Sr2SnS3F2 (space group Pnma, orthorhombic) was studied in RPBE, where its unit-cell parameter a equals 6.119 Å, its lattice constant b equals 19.368 Å and its lattice constant c equals 6.184 Å. Experiment gives it a = 5.936, b = 18.842, c = 5.949 Å (diffraction, on the paper's own axes). zinc-blende InAs (space group F-43m) was studied in HSE06 hybrid DFT, where its K0 equals 58 GPa. Experiment gives it a bulk modulus of 58 GPa. Within revPBE, dipotassium peroxide (space group Cmce, orthorhombic) is found to have a unit-cell parameter a of 6.952 Å, a lattice constant b of 7.219 Å and a lattice constant c of 6.672 Å. Measurements on it find a = 6.736, b = 7.001, c = 6.479 Å (diffraction, on the paper's own axes). EuAuSb (space group P63/mmc) was studied in r²SCAN+rVV10, where its unit-cell parameter a equals 4.681 Å and its lattice constant c equals 8.296 Å. In the lab, it shows a = 4.669, c = 8.486 Å. ZrSeS (space group P3m1, trigonal) was studied in BLYP (remark: it relaxed far from the starting structure), where its unit-cell parameter a equals 3.827 Å and its lattice constant c equals 11.057 Å. Within rev-vdW-DF2, RbPSe6 (space group Pca21) is found to have a unit-cell parameter a of 11.889 Å, a lattice constant b of 6.796 Å and a lattice constant c of 11.257 Å. Experimentally, RbPSe6 (Pca21) has a = 11.776, b = 6.858, c = 11.46 Å (293 K, diffraction, on the paper's own axes). spinel ZnGa2O4 (space group Fd-3m) was studied in vdW-DF3-opt2, where its volume equals 10.6 Å³/atom. Within revPBE+D3, xenotime yttrium orthophosphate (remark: without LO-TO splitting) is found to have an ω_max(Γ) of 1027 1/cm. In the lab, it shows a highest zone-centre phonon of 1056 cm⁻¹ (295 K, micro-Raman).